r2SCAN+rVV10 run on CaAg2SiTe4 (I-42m, no. 121) finished: silver electric field gradient (V_zz) = 2.53 ×10²¹ V/m², EFG asymmetry parameter η at the Ag site = 0.00, calcium electric field gradient (V_zz) = 3.50 ×10²¹ V/m², EFG asymmetry parameter η at the Ca site = 0.00, abs(C_Q) for Ca = 3.45 MHz, highest nuclear quadrupole resonance frequency of calcium = 0.740 MHz
r2SCAN+rVV10 run on La4YSb5 (I4/m, no. 87) finished: wavelength of the reflectance dip = 650 nm, reflectance at the dip minimum = 36 %
DFT (r2SCAN) run on CoNiPd6 (P4/mmm, no. 123) finished: lightness (L*) = 86, CIELAB a* = 1, b* value = 4, CIELAB chroma C* = 4
DFT (r2SCAN) run on Ca2Al3Sn (R-3m) finished: N_3d(E_F) of Ca in states/(eV·Ca atom) = 0.35, N_3p(E_F) of Al in states/(eV·Al atom) = 0.30, N_5s(E_F) of Sn in states/(eV·Sn atom) = 0.026, N_5p(E_F) of Sn in states/(eV·Sn atom) = 0.28
DFT (r2SCAN) run on Hf4SiC2As (P-6m2) finished: C11 = 295 GPa, C12 = 84.4 GPa, C13 = 124 GPa, C33 = 319 GPa, C44 = 139 GPa
DFT (r2SCAN) run on TiTaFeRu (F-43m) finished: ε_2^inter(3 eV) = 23, ε_2^inter(5 eV) = 19
DFT (r2SCAN) run on Pr3Pt3Sb4 (I-43d, no. 220) finished: heat of formation = -1.14 eV/atom
DFT (r2SCAN) run on Y3P2Se (I4/mmm) finished: intensity reflection coefficient at 450 nm = 30 %, intensity reflection coefficient at 550 nm = 27 %, intensity reflection coefficient at 633 nm = 24 %, intensity reflection coefficient at 650 nm = 23 %
DFT (r2SCAN) run on CaNi3Zn2 (P6/mmm, no. 191) finished: Re ε_r at 633 nm wavelength = -9.5, imaginary part of the relative permittivity at 633 nm = 14
DFT (r2SCAN) run on Ba3Rh4Ge16 (I4/mmm, no. 139) finished: atomic volume = 20.8 Å³/atom; vs expt.: volume = 20.64 Å³/atom (293 K, diffraction)
DFT (r2SCAN) run on Y2Pt3Al4Ge (P-4m2) finished: density = 8.48 g/cc
DFT (r2SCAN) run on Pd3ZnIn3 (R-3m) finished: average interband ε₂ between 800 and 2500 nm = 14